Computed values

Crystal  Symmetry  Method  Result  lab value
TaCo2Al  P4/mmm  r2SCAN  density of states within about 0.2 eV of the Fermi level 0.640 states/eV per atom; mean Fermi velocity 4.147 10⁵ m/s  -
Mg6Zr2NbPb3  C2/m, #12  MACE-MPA-0 (machine-learned potential)  shear modulus (Hill average) 33.31 GPa; Young's modulus (Hill average) 85.33 GPa; Poisson's ratio (Hill average) 0.281; longitudinal speed of sound in a polycrystal 4.066 km/s; transverse speed of sound in a polycrystal 2.245 km/s; elastic Debye temperature 266.5 K  -
Ba2SnS4  Ama2  r²SCAN-L  volume 30.3 Å³ per atom  Ba2SnS4 (Pna21): volume = 29.54 Å³/atom (diffraction)
Al4PAsSb2  P-4m2  PET-OMat-S (machine-learned potential)  lowest optical phonon at the zone centre (negative if imaginary) 59.39 cm⁻¹  -